According to HSE06, LaBiFe$_{2}$O$_{6}$ (space group R32) (remark: doubtful: the k-points may have missed a band edge, or a crossing of bands) has a theoretical band gap of 1.98 eV. In experiments on LaBiFe2O6 (orthorhombic perovskite, Pnma), the band gap is 2.17 eV (ceramic, UV-Vis-NIR diffuse reflectance).
According to MACE-MPA-0+D3(BJ) (machine-learned potential), MgHgZn$_{2}$S$_{4}$ (space group P3m1) has a cell volume per atom of 21.7 Å^3/atom.
According to PET-OMat-S (machine-learned potential), Al$_{2}$TeS$_{2}$ (space group Cc) has a formation energy per atom of -0.80 eV/atom.
At the HISS level, La$_{6}$Zn$_{4}$AlGa (space group I4/mmm) shows a theoretical band gap of 0.00 eV.
According to TASK, MgWRh$_{2}$ (space group P4/mmm) (biaxial ε$_{∥}$ = +1.5%, (100) plane) has a DOS near E$_{F}$ (about ±0.2 eV) of 0.584 states/eV per atom and a mean carrier speed at the Fermi energy of 5.561 10⁵ m/s.
At the PET-MAD-S 1.6 (machine-learned potential) level, ordered Ta$_{0.5}$Nb$_{0.5}$Bi (space group Pmm2) (biaxial ε$_{∥}$ = -1%, (010) plane) shows an E(ε) − E(0) of 2.302 meV atom⁻¹ and an average in-plane stress (tensile positive) of -1.616 GPa.
At the DD-RSH-CAM level, Au2AlGaS4 (space group I-4) shows a theoretical band gap of 1.82 eV.
At the BLYP level, KMgBN$_{2}$ (space group I-4m2) (remark: without LO-TO splitting) shows a highest phonon wavenumber at q = 0 (without LO–TO splitting) of 1625 cm⁻¹.
According to LDA, Si3Sb4 (space group P63/m) (remark: doubtful) has a DOS near E$_{F}$ (about ±0.4 eV) of 0.337 states/eV per atom.
According to rSCAN, Sc$_{6}$In$_{2}$O (space group Fm-3m) has a formation energy per atom of -1.06 eV/atom.
According to HSE12, Mg$_{2}$ScNi$_{3}$ (space group P4/mmm) has a DOS near E$_{F}$ (about ±0.2 eV) of 0.266 states/eV per atom.
At the optB88-vdW level, KAgAsCl$_{6}$ (space group C2) shows a formation energy per atom of -1.05 eV/atom.